Formula & Space group & System & measured & Theory & Remark & Result \\
\hline
CuP$_2$BiSe$_6$ & R$\bar{3}$, no. 148 & 2D form, 2 ML & - & vdW-DF-cx & - & ionization potential 5.58 eV \\
Fe$_4$Zn$_3$ & - & (001)-cut slab, around 10 Å thick, {100} surface in the parent cubic setting, substitutional Hg on the outermost Zn sites & - & SCAN+rVV10 & - & work function φ 4.58 eV \\
CsNiC$_3$N$_3$S$_3$ & P2$_1$/c, no. 14 & neutral V$_{\mathrm{N}}$ (site 2 of 3), 44-atom supercell & - & r²SCAN+SOC & - & net magnetic moment of the simulation cell (spin only) 6.997 μ_B; maximum spin magnetic moment on a single atom 1.592 μ_B; magnitude of the largest atomic orbital magnetic moment 0.078 μ_B \\
Ti$_2$MoNi & P4/mmm, no. 123 & - & - & LAK & - & N(E) within ~0.4 eV of E$_F$ 0.850 states/eV per atom \\
WMo2O6 & P42/mnm & (100) surface, 7.4 Å film & - & DFT-PBEsol & - & work function φ 6.08 eV \\
TaRuCoZn & F-43m & (110) surface, 4.2 Å film & - & DFT-PBEsol & - & work function φ 4.79 eV \\
MgLu2TiO6 & R-3 & (11-20) surface, 8.1 Å film & - & DFT-r2SCAN & - & EA 2.76 eV \\
ordered Zr$_{0.5}$Ti$_{0.5}$NbMn$_4$ & P3m1, no. 156 & - & - & DFT-r2SCAN & doubtful: the cells may be in different spin or electronic states, so their differences needn't come from the stated change & formation energy from the elements 0.10 eV per atom \\
ThSi2-type YSi$_2$ & - & As$_{\mathrm{Si}}$, substituted fraction x = 1/20 & - & MACE-MPA-0 (machine-learned potential) & - & substitution energy E$_{sub}$ 0.07 eV \\
ordered Zr$_{0.5}$Ti$_{0.5}$SSe & P2/m, no. 10 & 2D form, 1L & - & LDA (VWN) & - & N(E) within ~0.2 eV of E$_F$ 0.136 states/eV per atom \\
Zr$_3$W$_3$Al$_2$C$_4$ & P$\bar{3}$m1, no. 164 & neutral V$_{\mathrm{Al}}$, 48-atom supercell & - & r²SCAN+rVV10 & - & N(E) within ~0.4 eV of E$_F$ 0.377 states/eV per atom \\
ordered W$_{0.25}$Mo$_{0.75}$Se$_{0.75}$Te$_{1.25}$ & P1, no. 1 & - & - & r²SCAN+rVV10 & - & calculated largest E$_g$ near the Fermi energy 0.821 eV; calculated ε(lowest unoccupied) − ε(highest occupied) 0.821 eV \\
VRh & P4/mmm, no. 123 & (110) surface plane, film thickness 15.3 Å & - & r²SCAN+rVV10 & - & calculated band gap 0.00 eV \\
Ti$_2$RhN & R$\bar{3}$m, no. 166 & (11$\bar{2}$0) surface plane, film thickness 4.4 Å & - & HISS & - & N(E) within ~0.2 eV of E$_F$ 0.660 states/eV per atom \\
Sr$_2$Au$_3$Ga$_4$Sb & C222, no. 21 & Zn$_{\mathrm{Ga}}$ (site 1 of 3), substituted fraction x = 1/12 & - & r²SCAN+SOC & doubtful: it includes the strain energy of another functional's geometry & substitution energy E$_{sub}$ 0.26 eV \\
RbAlO2 & I-42d & (110) surface, 11.9 Å film & - & SevenNet-l3i5 (machine-learned potential) & - & surface energy γ 1.09 J/m² \\
Ga$_3$NP$_2$ & Imm2, no. 44 & (010) surface plane, film thickness 5.5 Å & - & r²SCAN+rVV10 & - & calculated lowest direct bandgap 0.870 eV \\
Cu2CdO4 & Fd-3m & - & - & DFT-r2SCAN & doubtful & formation energy from the elements -0.67 eV per atom \\
Ca6IrAg5 & Cmmm & - & - & DFT-r2SCAN & - & formation energy from the elements -0.29 eV per atom \\
wurtz-stannite MgCu$_2$SiSe$_4$ & - & Fe$_{\mathrm{Mg}}$, substituted fraction x = 1/8 & - & DFT-PBEsol & - & net magnetic moment of the simulation cell (spin only) 4 μ_B; maximum spin magnetic moment on a single atom 3.069 μ_B \\
Sn$_4$SeS$_3$C$_4$N$_4$F$_4$ & Pm, no. 6 & - & - & rev-vdW-DF2 & - & calculated band gap 2.64 eV \\
WPd$_5$Cu$_4$ & P4/mmm, no. 123 & (101) surface plane, film thickness 11.0 Å & - & DFT-r2SCAN & - & work function φ 4.63 eV \\
Ta$_4$W$_5$ & I4/mmm, no. 139 & Nb$_{\mathrm{W}}$ (next to 8 W), substituted fraction x = 1/15 & - & DFT-PBEsol & - & substitution energy E$_{sub}$ 0.07 eV \\
Cd2HgSSe2 & P3m1 & (11-20) surface, 10.6 Å film & - & DFT-HSE06 & - & calculated band gap 1.75 eV \\
Mg4Ag3In & P4/mmm & Cd substituting for In, 1 in 4 & - & DFT-HSE06 & - & substitution energy E$_{sub}$ -0.08 eV \\
ZrNiAl-type LaPdSn & - & - & - & DFT-PBEsol & - & V/N 23.2 Å³ per atom \\
Hf$_2$ZnIn & - & (110)-cut slab, ≈8 Å thick, In → Mg substitution at the outermost In sites & - & DFT (LDA) & - & N(E) within ~0.2 eV of E$_F$ 0.993 states/eV per atom \\
tetragonal Ru$_2$Si$_3$ & - & - & volume 13.47 Å³/atom (diffraction) & DFT-r2SCAN & - & V/N 13.8 Å³ per atom \\
Y$_2$NiZn & P4/mmm, no. 123 & (110) surface plane, film thickness 7.2 Å & - & DFT (LDA) & - & N(E) within ~0.2 eV of E$_F$ 0.870 states/eV per atom \\
Ta$_{11}$Ru & Immm, no. 71 & (001) surface plane, film thickness 6.9 Å & - & DFT-r2SCAN & - & work function φ 4.83 eV \\
CaAuAgIn & F$\bar{4}$3m, no. 216 & (110) surface plane, film thickness 7.3 Å & - & DFT (LDA) & doubtful & N(E) within ~0.2 eV of E$_F$ 0.350 states/eV per atom \\
Ti$_3$Ni$_2$Au$_3$ & P$\bar{6}$2m, no. 189 & - & - & DFT-HSE06 & doubtful: the average over energy may be far from the value at the Fermi level itself, and can even change the other way & N(E) within ~0.4 eV of E$_F$ 0.472 states/eV per atom \\